AgHg2AlSe4 in I-42m; DD-r2SCANH with spin-orbit coupling; theoretical Eg 0.93 eV
Sr16MoSi7O32 in P1; r2SCAN0; theoretical Eg 4.18 eV
ordered SnTe0.0625S1.9375 in R3m; DD-r2SCANH with spin-orbit coupling; theoretical Eg 1.90 eV
CuGa2AsSe2 in I-4m2; HSE06+D3; theoretical Eg 1.04 eV
Cu8InGa7O16 in P1; HSE; theoretical Eg 1.06 eV
NaNbO2 in P63/mmc, no spin; r2SCAN+rVV10; theoretical Eg 1.73 eV
ZrSe3 in P21/m; DD-RSH-CAM with spin-orbit coupling; theoretical Eg 1.03 eV; vs experimental value: band gap = 1.1 eV (single crystal, 295 K, optical absorption)
Ba2CdSe3 in Pnma; G0W0 with spin-orbit coupling; theoretical Eg 2.99 eV
CaMo5O8 in P21/c; r²SCAN; theoretical Eg 0.27 eV
LiBiSn3Te5 in R3m; r2SCAN+rVV10; theoretical Eg 0.35 eV
Ba3CoO5 in I4/mcm; HSE; theoretical Eg 2.16 eV
La24Ti11SnO60 in Pm; HSE; theoretical Eg 5.14 eV